First-principles data

crystal, space group, system, functional, remark, result, experimental value
MnCdSeTe, No. 160, uniaxial strain ε = +2% along [0001], PBE+U, not the ground state, magnetic moment 1.2 μB per atom, -
Y2GeSnO7, No. 8, "-2.25% (010) biaxial strain, out-of-plane dimension fixed", PET-OMat-S (machine-learned potential), -, "energy relative to the unstrained cell 11.99 meV/atom; mean in-plane stress, positive in tension -5.629 GPa", -
Ga2PCl, No. 166, -, DFT-PBE, -, formation energy -0.3 eV per atom, -
Gd2CuO4, I4/mmm, "+3% biaxial strain in the (001) plane, other dimensions held", DFT-PBE, -, "largest spin moment on one atom 6.772 μB; energy relative to the unstrained cell 27.38 meV/atom; mean in-plane stress, positive in tension 10.84 GPa", -
YTaO4, Pmn21, -, DFT-r2SCAN, -, formation energy -3.3 eV per atom, "YTaO4 (M' monoclinic, P2/c): formation enthalpy -2067 kJ/mol (powder, 298 K, oxide melt solution calorimetry with literature oxide enthalpies)"
Al3Cu2Pt, No. 42, -, DFT-PBEsol, -, density of states within about 0.2 eV of the Fermi level 0.356 states/eV per atom, -
SrCaTi2O6, P4mm, +3.6% biaxial strain in the (001) plane, rigid-ion Morse (force field), doubtful, "energy relative to the unstrained cell 23.93 meV/atom; mean in-plane stress, positive in tension 8.540 GPa", -
ordered PbS0.5Se0.5, No. 38, -, DFT-r2SCAN, -, theoretical smallest direct gap 1.233 eV, "PbS0.5Se0.5 (alloy, Fm-3m): band gap 0.33 eV (300 K)"
potassium thioantimonate, No. 36, under biaxial strain of +1% in the (001) plane, DFT-PBE, -, electron effective mass 0.57 electron masses, -
BiNaTe2, No. 43, -, DFT-PBEsol, -, formation energy -0.5 eV per atom, -
NiPt2CoFe4, No. 38, +3.6% shear deformation between [001] and [010], DFT-PBEsol, -, density of states within about 0.2 eV of the Fermi level 1.007 states/eV per atom; spin polarisation near the Fermi level -47.30 %; largest spin moment on one atom 2.650 μB; energy relative to the unstrained cell 3.348 meV/atom; shear stress 2.311 GPa, -
ordered Cd0.5Hg0.5Te, No. 156, "-3% strain along [11-20], no Poisson relaxation", DFT-PBEsol, without LO-TO splitting, highest zone-center phonon 153 cm⁻¹, -
Sn3S2Se4, No. 156, uniaxial strain ε = +0.75% along [1-100], HSE06@PBE, -, theoretical smallest direct gap 1.654 eV, -
Ga3InSe3S, No. 156, uniaxial strain ε = +1.5% along [1-100], vdW-DF2, -, "energy relative to the unstrained cell 1.149 meV/atom; uniaxial stress, positive in tension 0.825 GPa", -
ordered Sn0.5Si0.5C, No. 156, -, DFT-PBE, doubtful: it includes the strain energy of another functional's geometry, formation energy 0.4 eV per atom, -
Fe3Mn, No. 123, "+2% (110) biaxial strain, out-of-plane dimension fixed", DFT (LDA), -, magnetic moment 1.9 μB per atom, -
ordered Ge0.5Si2.5N4, No. 6, "+3% strain along [010], no Poisson relaxation", GFN1-xTB (tight binding), without LO-TO splitting, highest zone-center phonon 830 cm⁻¹, -
Co6NbGe3Si3, No. 183, -, DFT-PBE, -, theoretical band gap 0.0 eV, -
SnBaS3, No. 194, -, DFT-PBE, -, formation energy -1.0 eV per atom, -
VReS2Se2, No. 156, P = 1.5 GPa, PBE+D3(BJ), -, lattice constant a 3.176 Å; lattice constant c 11.71 Å; density 7.457 g/cm³; mean distance to the nearest neighbour 2.398 Å, -
Sn2SiGe3, P3m1, -, SevenNet-l3i5 (machine-learned potential), -, lowest optical phonon at the zone centre (negative if imaginary) 23.17 cm⁻¹, -
La2SbF2Cl, No. 99, -, DFT-PBE, -, volume 23 Å³ per atom, -
Mo4Nb2WNi, No. 123, under biaxial strain of +0.5% in the (001) plane, DFT-PBE, doubtful, energy relative to the unstrained cell 0.984 meV/atom, -
rutile WO2, P42/mnm, -, DFT-r2SCAN, -, density 10.76 g/cm³; mean distance to the nearest neighbour 1.968 Å; lattice constant a 4.979 Å; lattice constant c 2.687 Å; mean distance from the W site to its 6 nearest neighbours 2.025 Å, WO2 (P21/c): density 11.05 g/cm³